With r2SCAN, we obtain for 14H-SiC in P3m1 a gap slope with pressure of -0.6 meV/GPa, a calculated gap slope with log volume of 0.14 eV, a calculated least direct gap slope with log volume of -0.08 eV and a hydrostatic bulk modulus of 228 GPa. Experiment gives SiC (3C, F-43m) a pressure slope of the gap of -3.4 meV/GPa (reanalysed experimental data, absorption edge). Experiment gives SiC (β (cubic), F-43m) a bulk modulus of 224 GPa.

Calculations on In2SnMoO8 in Cmmm with r2SCAN yield a gap slope with pressure of 15.2 meV/GPa, a calculated gap slope with log volume of -2.72 eV, a calculated least direct gap slope with log volume of -2.68 eV and a hydrostatic bulk modulus of 179 GPa.

Calculations on CaCrF₄ in No. 140 with r²SCAN+U yield a gap slope with pressure of -2.9 meV/GPa, a calculated gap slope with log volume of 0.24 eV, a calculated least direct gap slope with log volume of 0.24 eV, a log moment slope with log volume of 0.03 and a hydrostatic bulk modulus of 83.8 GPa.

With r²SCAN+rVV10, we obtain for Cs₂PtCl₄ in No. 123 a gap slope with pressure of -37.4 meV/GPa, a calculated gap slope with log volume of 0.48 eV, a calculated least direct gap slope with log volume of 0.48 eV and a hydrostatic bulk modulus of 12.7 GPa.

With r2SCAN, we obtain for LaHo3S6 in P21/m (remark: 4f levels left out) a gap slope with pressure of -37.2 meV/GPa, a calculated gap slope with log volume of 2.88 eV, a calculated least direct gap slope with log volume of 2.88 eV and a hydrostatic bulk modulus of 77.2 GPa.

Calculations on MnSc2O4 in Fd-3m with r²SCAN+U yield a gap slope with pressure of -20.9 meV/GPa, a calculated gap slope with log volume of 3.29 eV, a calculated least direct gap slope with log volume of 3.27 eV, a log moment slope with log volume of 0.06 and a hydrostatic bulk modulus of 157 GPa.

With r²SCAN+U, we obtain for CsV₄Se₈O₂₄Cl in No. 79 a gap slope with pressure of -47.0 meV/GPa, a calculated gap slope with log volume of 1.03 eV, a calculated least direct gap slope with log volume of 1.03 eV, a log moment slope with log volume of 0.15 and a hydrostatic bulk modulus of 21.9 GPa.

With r2SCAN, we obtain for HfGeO₄ in No. 141 a gap slope with pressure of 33.3 meV/GPa, a calculated gap slope with log volume of -7.30 eV, a calculated least direct gap slope with log volume of -7.30 eV and a hydrostatic bulk modulus of 219 GPa. When HfGeO4 (I41/a) is measured, the bulk modulus is 242 GPa (high-pressure angle-dispersive powder X-ray diffraction).

Calculations on Ba₂Cu₂ThSe₅ in No. 12 with r²SCAN+rVV10 yield a gap slope with pressure of -61.3 meV/GPa, a calculated gap slope with log volume of 3.03 eV, a calculated least direct gap slope with log volume of 2.49 eV and a hydrostatic bulk modulus of 49.3 GPa.

With r2SCAN, we obtain for ScZrTaO6 in P42nm a gap slope with pressure of 16.4 meV/GPa, a calculated gap slope with log volume of -3.46 eV, a calculated least direct gap slope with log volume of -2.31 eV and a hydrostatic bulk modulus of 211 GPa.

Calculations on Ca₄GdO(BO₃)₃ in No. 8 with r2SCAN yield a gap slope with pressure of 58.3 meV/GPa, a calculated gap slope with log volume of -6.28 eV, a calculated least direct gap slope with log volume of -6.19 eV, a log moment slope with log volume of 0.02 and a hydrostatic bulk modulus of 108 GPa.

Calculations on Sr₂FeOsO₆ in No. 225 with r²SCAN+U yield a gap slope with pressure of -3.3 meV/GPa, a calculated gap slope with log volume of 0.59 eV, a calculated least direct gap slope with log volume of -0.36 eV, a log moment slope with log volume of 0.14 and a hydrostatic bulk modulus of 178 GPa.

With r²SCAN+U, we obtain for Ni2CoV2O8 in Cmce a gap slope with pressure of -16.6 meV/GPa, a calculated gap slope with log volume of 2.30 eV, a calculated least direct gap slope with log volume of 2.19 eV, a log moment slope with log volume of -0.01 and a hydrostatic bulk modulus of 138 GPa.

With r2SCAN, we obtain for Na(C₂H₅O₂N)(NO₃) in No. 9 a gap slope with pressure of 15.6 meV/GPa, a calculated gap slope with log volume of -0.34 eV, a calculated least direct gap slope with log volume of -0.38 eV and a hydrostatic bulk modulus of 22.0 GPa.

With r2SCAN, we obtain for Sr3Ga2(SeO3)6 in R-3c a gap slope with pressure of -22.6 meV/GPa, a calculated gap slope with log volume of 1.22 eV, a calculated least direct gap slope with log volume of 0.69 eV and a hydrostatic bulk modulus of 54.0 GPa.

With r2SCAN, we obtain for Ti₂VNiIr₂Al₂ in No. 115 a gap slope with pressure of -7.1 meV/GPa, a calculated gap slope with log volume of 1.42 eV, a calculated least direct gap slope with log volume of 0.60 eV, a log moment slope with log volume of 0.82 and a hydrostatic bulk modulus of 199 GPa.

With r²SCAN+U, we obtain for Ba2FeGe2O7 in P-421m a gap slope with pressure of -4.0 meV/GPa, a calculated gap slope with log volume of 0.32 eV, a calculated least direct gap slope with log volume of 0.27 eV, a log moment slope with log volume of 0.02 and a hydrostatic bulk modulus of 80.2 GPa.

Calculations on AlAsO₄ in No. 20 with r2SCAN yield a gap slope with pressure of 8.3 meV/GPa, a calculated gap slope with log volume of -0.13 eV, a calculated least direct gap slope with log volume of -0.13 eV and a hydrostatic bulk modulus of 15.1 GPa. In the lab, AlAsO4 (low-quartz type, P3121) shows a bulk modulus of 36 GPa (single crystal, single-crystal X-ray diffraction in diamond-anvil cell).

Calculations on BaNiN3 in C2/m with r2SCAN yield a gap slope with pressure of -31.1 meV/GPa, a calculated gap slope with log volume of 1.11 eV, a calculated least direct gap slope with log volume of 0.92 eV and a hydrostatic bulk modulus of 35.6 GPa.

Calculations on LaAgOSe in No. 129 with r2SCAN yield a gap slope with pressure of 32.1 meV/GPa, a calculated gap slope with log volume of -2.30 eV, a calculated least direct gap slope with log volume of -2.30 eV and a hydrostatic bulk modulus of 71.5 GPa.

Calculations on ZnSO₄ in No. 216 with r2SCAN yield a gap slope with pressure of 114 meV/GPa, a calculated gap slope with log volume of -9.00 eV, a calculated least direct gap slope with log volume of -9.01 eV and a hydrostatic bulk modulus of 79.0 GPa.

Calculations on BiSbS₃ in No. 12 with r²SCAN+rVV10 yield a gap slope with pressure of -211 meV/GPa, a calculated gap slope with log volume of 6.13 eV, a calculated least direct gap slope with log volume of 1.27 eV and a hydrostatic bulk modulus of 29.1 GPa.

With r2SCAN, we obtain for YBi₂InO₆ in No. 14 a gap slope with pressure of 18.2 meV/GPa, a calculated gap slope with log volume of -2.46 eV, a calculated least direct gap slope with log volume of -2.88 eV and a hydrostatic bulk modulus of 135 GPa.

With r2SCAN, we obtain for Ca₄Al₆WO₁₆ in No. 82 a gap slope with pressure of 52.9 meV/GPa, a calculated gap slope with log volume of -4.46 eV, a calculated least direct gap slope with log volume of -4.46 eV and a hydrostatic bulk modulus of 84.3 GPa. Measurements on Ca4Al6WO16 (sodalite type) find a bulk modulus of 59 GPa.

Calculations on TlPrTe₂ in No. 166 with r²SCAN+rVV10 (remark: 4f levels left out) yield a gap slope with pressure of -157 meV/GPa, a calculated gap slope with log volume of 5.29 eV, a calculated least direct gap slope with log volume of 3.47 eV and a hydrostatic bulk modulus of 33.6 GPa.

With r²SCAN+rVV10, we obtain for SrAl2Sb2 in R-3m a gap slope with pressure of -75.0 meV/GPa, a calculated gap slope with log volume of 3.65 eV, a calculated least direct gap slope with log volume of -3.74 eV and a hydrostatic bulk modulus of 48.7 GPa.

With r²SCAN+rVV10, we obtain for YCu₂ScTe₄ in No. 10 a gap slope with pressure of -67.5 meV/GPa, a calculated gap slope with log volume of 3.36 eV, a calculated least direct gap slope with log volume of 1.71 eV and a hydrostatic bulk modulus of 49.7 GPa.

Calculations on Na₅MnO₄ in No. 31 with r²SCAN+U yield a gap slope with pressure of 26.2 meV/GPa, a calculated gap slope with log volume of -1.54 eV, a calculated least direct gap slope with log volume of -1.08 eV, a log moment slope with log volume of 0.09 and a hydrostatic bulk modulus of 58.9 GPa.

Calculations on CsK₂CoO₂ in No. 139 with r2SCAN yield a gap slope with pressure of 36.7 meV/GPa, a calculated gap slope with log volume of -1.21 eV, a calculated least direct gap slope with log volume of -1.21 eV, a log moment slope with log volume of 0.14 and a hydrostatic bulk modulus of 33.0 GPa.

With r2SCAN, we obtain for Dy₃Cu₃Sb₄ in No. 220 (remark: 4f levels left out) a gap slope with pressure of -1.4 meV/GPa, a calculated gap slope with log volume of 0.12 eV, a calculated least direct gap slope with log volume of -0.62 eV and a hydrostatic bulk modulus of 84.6 GPa.

With r2SCAN, we obtain for MgCN₂ in No. 122 a gap slope with pressure of 79.6 meV/GPa, a calculated gap slope with log volume of -3.15 eV, a calculated least direct gap slope with log volume of -2.83 eV and a hydrostatic bulk modulus of 39.6 GPa.

Calculations on Se₂O₅ in No. 14 with r²SCAN+rVV10 yield a gap slope with pressure of -36.4 meV/GPa, a calculated gap slope with log volume of 0.78 eV, a calculated least direct gap slope with log volume of 0.79 eV and a hydrostatic bulk modulus of 21.4 GPa.